crystal & symmetry & case & method & remark & result & lab value \\
\hline
ZrTiSi4 & Amm2 & (010) surface, 5.4 Å film & DFT (r2SCAN) & - & density of states within about 0.2 eV of the Fermi level 0.747 states/eV per atom & - \\
PdPb4 & No. 68 & - & DFT (PBEsol) & - & volume 26.9 Å³/atom & - \\
cadmium telluride & No. 156 & neutral V(Cd), 36-atom cell & PBE0 & doubtful & net spin moment of the cell 2 μB & - \\
GeSiCSn & No. 156 & neutral Ge(Sn), 36-atom cell & r²SCAN+rVV10 & - & density of states within about 0.4 eV of the Fermi level 0.071 states/eV per atom & - \\
δ-titanium hydride & No. 225 & O(H), 1 in 16 & DFT (PBEsol) & - & substitution energy -3.27 eV & - \\
rutile-type silica & - & neutral V(O), 24-atom cell, Si-rich & AM05 & doubtful: it includes the strain energy of another functional's geometry & formation energy 2.38 eV & - \\
Au5CuSn6 & R-3 & - & DFT (PBE) & - & lattice constant a 7.599 Å; lattice constant c 16.65 Å & - \\
AuCuAl4(100) slab & No. 97 & 12.3 Å film & DFT (PBEsol) & - & work function 4.37 eV & - \\
PdNi3Si4 & No. 6 & neutral V(Si) (site 2 of 4), 32-atom cell, from the pure elements & SevenNet-0 (machine-learned potential) & - & formation energy 1.16 eV & - \\
ordered W0.5Mo0.5N & No. 194 & - & DFT (PBE) & - & density of states within about 0.4 eV of the Fermi level 0.383 states/eV per atom & - \\
AuAl(010) slab & No. 11 & 3.5 Å film & DFT (PBEsol) & - & work function 4.25 eV & - \\
TiPBr & No. 156 & C(P), 1 in 9 & r²SCAN+D3(BJ) & - & calculated widest gap near the Fermi level 1.271 eV; calculated gap between filled and empty levels 0.000 eV & - \\
Sr2TiSnO6(100) slab & No. 87 & 5.6 Å film & PET-OMat-S+D3(BJ) (machine-learned potential) & - & surface energy 1.13 J/m2 & - \\
NbMoV2S8 & Pmmm & - & DFT (PBE) & - & density of states within about 0.4 eV of the Fermi level 0.717 states/eV per atom; spin polarisation near the Fermi level 11.65 %; largest spin moment on one atom 0.524 μB & - \\
ordered In0.5Al0.5P0.5As0.5 & No. 25 & S(As), 25% S & DFT (PBE) & - & lattice constant a 4.068 Å; lattice constant b 4.115 Å; lattice constant c 5.923 Å; mean distance from the doped site to its 4 nearest neighbours 2.575 Å; change in volume per atom -0.193 % & - \\
L10 PdPt(101) slab & No. 123 & 11.2 Å film & r²SCAN+D3(BJ)-ATM & - & density of states within about 0.2 eV of the Fermi level 1.815 states/eV per atom & - \\
Sc2CO & No. 187 & neutral Li(i), 32-atom cell & DFT (PBE) & - & largest shift of a host atom 0.127 Å & - \\
cubic Ti3Sb & - & Bi(Sb), 1 in 8 & DFT (PBE) & - & lattice constant a 5.231 Å; mean distance from the doped site to its 12 nearest neighbours 2.980 Å; change in volume per atom 0.707 % & - \\
osmium trioxide & No. 221 & Cl(O), 1 in 24 & DFT (r2SCAN) & doubtful & density of states within about 0.4 eV of the Fermi level 0.408 states/eV per atom & - \\
Sb2SSeTe & No. 160 & 2D sheet, 1 layer & PBE+D3 & - & formation energy -0.17 eV/atom & - \\
Hf3P2 & No. 62 & - & DFT (PBEsol) & - & density of states within about 0.4 eV of the Fermi level 0.449 states/eV per atom & - \\
zirconia & No. 137 & - & DFT (PBE) & - & lattice constant a 3.623 Å; lattice constant c 5.281 Å & a = 3.599, c = 5.159 Å (powder X-ray diffraction) \\
ordered Ga0.2Al0.8As0.6Sb0.4 & No. 8 & In(Al) (next to 3 As and 1 Sb), 1 in 12 & DFT (r2SCAN) & - & substitution energy 0.33 eV & - \\
RuPt4 & - & (001) film, about 14 Å thick ({110} on the underlying cubic axes), with Ni for the outermost Pt & revPBE & - & density of states within about 0.2 eV of the Fermi level 1.288 states/eV per atom & - \\